Simulation summary

Formula; Space group; System; Functional; Remark; Result; observed
BaCu₂GeS₃Se; P1; under biaxial strain of +2% in the (100) plane; DFT-PBEsol; -; wavenumber of the lowest-lying optical phonon at the Brillouin zone centre (negative if imaginary) 30.85 cm-1; -
Rb₂ZrCl₆; R3̄; -; HSE06+D3(BJ); without LO-TO splitting; highest optical phonon frequency at Γ 341 cm-1; -
TiNbO4; Cmmm; -; DFT-HSE06; "doubtful: the run may have ended in a false, metastable or unconverged electronic or spin state; without LO-TO splitting"; highest optical phonon frequency at Γ 654 cm-1; -
RbHS; P2₁/m; under biaxial strain of +1.5% in the (010) plane, other dimensions fixed; DFT-PBEsol; -; static k value 7.6; -
Cd₂SnGeP₄; I4̄; -; DFT-r2SCAN; -; reciprocal of the direction-averaged inverse hole effective mass 0.186 mₑ; -
Zn₂SSe; P3m1; under biaxial strain of -0.5% in the (0001) plane; DFT-r2SCAN; -; V/N 21.0 Å^3/atom; -
NaCl-type SnSb; -; -; DFT (LDA); -; V/N 27.4 Å^3/atom; volume 28.79 Å³/atom (diffraction)
orthorhombic InVO₄; -; -; DFT-r2SCAN; -; V/N 13.6 Å^3/atom; volume 13.53 Å³/atom (diffraction)